First-principles data

Within r2SCAN+rVV10, InAl3Sb4 [P-43m] is found to have a calculated V(∂Eg^dir/∂V) of 0.60 eV and a modulus of hydrostatic compression of 54.4 GPa.
Within r2SCAN+rVV10, trigonal W2MoSe4S2 [P3m1] is found to have a calculated V(∂Eg^dir/∂V) of -1.47 eV and a modulus of hydrostatic compression of 35.4 GPa.
Within r2SCAN+U, stibivanite (VSb2O5) [C2/c] is found to have a calculated V(∂Eg^dir/∂V) of 1.25 eV, a slope of ln(magnetic moment) vs. ln(volume) of 0.10 and a modulus of hydrostatic compression of 22.1 GPa.
Within r2SCAN+U, monoclinic SrGaWO5 [C2/c] is found to have a calculated V(∂Eg^dir/∂V) of 0.00 eV, a slope of ln(magnetic moment) vs. ln(volume) of 0.04 and a modulus of hydrostatic compression of 115 GPa.
Within r2SCAN+rVV10, monoclinic SI2O6 (iodosyl sulfate) [C2/c] is found to have a calculated V(∂Eg^dir/∂V) of -0.55 eV and a modulus of hydrostatic compression of 26.6 GPa.
Within r2SCAN, tetragonal ordered Mg0.5Hg0.5SiP2 [I-4] is found to have a calculated V(∂Eg^dir/∂V) of 1.26 eV and a modulus of hydrostatic compression of 82.2 GPa.
LiSi2N3 [Cmc21] was studied in r2SCAN, where its calculated V(∂Eg^dir/∂V) equals -2.84 eV and its modulus of hydrostatic compression equals 169 GPa.
C18H20N4NiO6 [P-1] was studied in r2SCAN+rVV10, where its calculated V(∂Eg^dir/∂V) equals 2.99 eV and its modulus of hydrostatic compression equals 22.4 GPa.
monoclinic LuYO2(O2) [Cm] was studied in r2SCAN, where its calculated V(∂Eg^dir/∂V) equals -3.11 eV and its modulus of hydrostatic compression equals 164 GPa.
Within r2SCAN, lanarkite (monobasic lead sulfate) is found to have a calculated V(∂Eg^dir/∂V) of -0.19 eV and a modulus of hydrostatic compression of 43.9 GPa.
monoclinic ZnSb (zinc monoantimonide) [P2_1/c] was studied in r2SCAN+rVV10, where its calculated V(∂Eg^dir/∂V) equals -5.69 eV and its modulus of hydrostatic compression equals 49.8 GPa. Experimentally, ZnSb (Pbca) has a bulk modulus of 54.8 GPa (roughly, at 300 K, from ultrasonic elastic constants).
monoclinic Mg2NiSbO6 [P2_1/m] was studied in r2SCAN+U, where its calculated V(∂Eg^dir/∂V) equals -2.41 eV, its slope of ln(magnetic moment) vs. ln(volume) equals 1.71 and its modulus of hydrostatic compression equals 160 GPa.
tetragonal perovskite bismuth cobaltite was studied in r2SCAN+U, where its calculated V(∂Eg^dir/∂V) equals 1.24 eV, its slope of ln(magnetic moment) vs. ln(volume) equals 0.20 and its modulus of hydrostatic compression equals 82.6 GPa.
triclinic C26H36Cd2N2S6 [P-1] was studied in r2SCAN+rVV10, where its calculated V(∂Eg^dir/∂V) equals -0.19 eV and its modulus of hydrostatic compression equals 11.3 GPa.
Within r2SCAN, rhombohedral CsZr2(AsO4)3 [R-3c] is found to have a calculated V(∂Eg^dir/∂V) of -4.24 eV and a modulus of hydrostatic compression of 84.1 GPa.
orthorhombic Mn3V2O8 (manganese orthovanadate) [Cmce] was studied in r2SCAN+U, where its calculated V(∂Eg^dir/∂V) equals 4.43 eV, its slope of ln(magnetic moment) vs. ln(volume) equals 0.10 and its modulus of hydrostatic compression equals 112 GPa. In the lab, it shows a bulk modulus of 116 GPa (high-pressure XRD to 12 GPa).